First-principles data

ordered ScIn0.5Ga0.5O3 in P1, P1 configuration, 57% heteroatomic pairs
functional: DFT-PBEsol
hole effective mass (harmonic mean over directions): 2.562 m0

TaSnSe2S2, sheet
functional: DFT (LDA)
remark: doubtful: it includes the strain energy of another functional's geometry
formation energy: -0.48 eV per atom

Rh3Pb2S2 in R-3m
functional: AM05
cell volume per atom: 18.8 A^3/atom

wurtzite cadmium(II) sulfide in P6_3mc, +1% biaxial strain parallel to (0001)
functional: DFT-PBEsol
remark: doubtful
mean electronic dielectric constant ε_∞: 6.291
directionally averaged long-wavelength refractive index: 2.508
measured: unstrained CdS (P63mc): electronic permittivity 5.25 (average over crystal directions); unstrained CdS (hexagonal, 6mm, P63mc): refractive index 2.48 (at 630 nm, uniaxial)

CaMg2PBi in P3m1, +1.2% biaxial strain in the (11-20) plane
functional: WC
hole effective mass (harmonic mean over directions): 0.192 m0

Na6ZnSn2 in C2/m
functional: optB88-vdW
N(E) within ~0.2 eV of E_F: 0.096 states/eV per atom

FeCoNi in I4mm
functional: EAM (force field)
cell volume per atom: 11.2 A^3/atom

SrCu2Sb2 in P4/nmm, +0.5% biaxial strain parallel to (001)
functional: DFT-r2SCAN
out-of-plane strain normal to (001): -0.518 %

ordered Hf0.5Zr0.5WMo in Imm2, +2.25% biaxial strain parallel to (001)
functional: PET-MAD-S 1.6 (machine-learned potential)
ΔE vs. the undeformed cell: 14.34 meV per atom
mean in-plane stress σ_∥ (positive = tensile): 5.493 GPa

perovskite magnesium metagermanate
functional: PBE+D3
electron effective mass m*: 0.35 m0

Na4FeO3 in Cc, [001] axis strained by +2%, remaining dimensions unchanged
functional: revTPSS
magnetic moment: 0.50 Bohr magnetons per atom

CaCl2, sheet
functional: DFT-r2SCAN
electron affinity (EA): 2.15 eV